tetragonal MoCu (P4/nmm), on the lattice of TiCu by DFT (PBEsol) => average distance from each atom to its closest neighbor 2.536 angstrom, mean Mo-site bond distance (CN = 14) 2.810 angstrom
tetragonal GaInAl2N4 (P4/mmm) by DFT (PBEsol) => electron effective mass m* 0.26 m₀
SnPtSSe3, two-dimensional (2D) nanosheet by HSE06@PBE => computed lowest direct bandgap 1.695 eV
tetragonal GaAl2NP2 (I-4m2) by hybrid DFT (HSE06) => computed lowest direct bandgap 1.140 eV
monoclinic Ti5S8 (C2/m) by DFT (PBEsol) => average volume per atom 17 A^3/atom
rhombohedral Sb2Te3 (R-3m) by PET-OMAD-S+D3(BJ) (machine-learned potential) => polycrystalline shear modulus in the Voigt-Reuss-Hill approximation 21.03 GPa, E_VRH 55.03 GPa, C11 76.06 GPa, C12 26.29 GPa, C13 41.03 GPa, C33 62.11 GPa [observed: shear modulus 18 GPa (polycrystal, 300 K, resonant ultrasound), Young's modulus 45 GPa (polycrystal, 300 K, resonant ultrasound)]
tetragonal Ca2BiTaO6 (P4/mmm) by DFT (PBE) => average volume per atom 15 A^3/atom
rhombohedral Sc3GaO6 (R32), R32 order with 50% unlike pairs by DFT (PBE) => E − E(R3 ordering) 6.188 meV per atom
GaSc6InN8 (C2/m) by DFT (LDA) => electron effective mass m* 0.25 m₀
cubic MgTe (Fm-3m), +1.5% biaxial strain in the (001) plane, other dimensions held by DFT (PBEsol) => average distance from each atom to its closest neighbor 2.953 angstrom, shortest Te–neighbor distance in the first coordination shell 2.953 angstrom, longest Te–neighbour distance in the first coordination sphere 2.997 angstrom
cubic LaB6 (Pm-3m), +3% shear strain between [110] and [001] by PET-OMat-S (machine-learned potential) (remark: without LO-TO splitting) => highest optical phonon frequency at Γ 1259 cm-1 [observed: unstrained LaB6 (Pm-3m): highest zone-centre phonon 1242 cm⁻¹ (A1g mode, Raman)]
tetragonal InCuO (P4322) by DFT (r2SCAN) => unit-cell parameter a 4.796 angstrom, lattice parameter c 9.443 angstrom, mass per unit volume 5.945 g/cm³, average distance from each atom to its closest neighbor 1.999 angstrom
Mg2LaTaO6 (C2/m) by DFT (PBE) => mass per unit volume 5.591 g/cm³, average distance from each atom to its closest neighbor 2.025 angstrom, unit-cell parameter a 10.99 angstrom, unit-cell edge length b 5.413 angstrom, lattice parameter c 5.250 angstrom, cell angle beta (conventional cell) 117.9 deg
rhombohedral Ge2Si3C3Sn2 (R3m), +2.4% biaxial strain in the (0001) plane by DFT (PBE) => density of states within about 0.2 eV of the Fermi energy 0.094 states/eV per atom, ΔE vs. the undeformed cell 13.29 meV per atom, avg. in-plane stress (+ = tension) 5.043 GPa
orthorhombic PbSnSSe (Pmm2) by optB86b-vdW => formation energy per atom -0.6 eV atom⁻¹
GeSnO3 (Pm-3m) by SevenNet-l3i5 (machine-learned potential) => formation energy per atom -0.9 eV atom⁻¹
zinc-blende AlP by r2SCAN+D3(BJ) => average volume per atom 20 A^3/atom
trigonal TiMoN2 (P-3m1), at 5 GPa by MACE-MPA-0 (machine-learned potential) => softest optical mode frequency at q = 0 (negative if unstable) 177.2 cm-1
tetragonal SrPbTi2O6 (P4/mmm), -3% uniaxial strain along [001], other dimensions held by DFT (PBE) => computed lowest direct bandgap 2.054 eV
MgCdHg2Te4 (Pmm2), +1.5% uniaxial strain along [001] by DFT (r2SCAN) (remark: doubtful) => computed energy gap 0.6 eV
BaSrZr2O6 (Amm2), on the lattice of BaSrTi2O6 by DFT (PBEsol) => computed lowest direct bandgap 3.397 eV
PbZnTe2 (I4/mcm) by DFT (PBEsol) => average volume per atom 27 A^3/atom
tetragonal Pb2TiZrO6 (I4mm) by DFT (PBEsol) => softest optical mode frequency at q = 0 (negative if unstable) -25.20 cm-1, mean electronic dielectric constant ε∞ 6.875, n_avg (long-wavelength limit, mean over directions) 2.622, optical anisotropy Δn (ne − no) -0.062 [observed: PbZr0.5Ti0.5O3 (alloy, P4mm): refractive index 2.54 (film, ellipsometry at 633 nm); PbZr0.5Ti0.5O3 (perovskite, P4mm): electronic permittivity 5.64 (film, spectroscopic ellipsometry)]
orthorhombic TiTaGeSi3 (C222), -1.5% biaxial strain in the (010) plane by DFT (r2SCAN) => average volume per atom 14 A^3/atom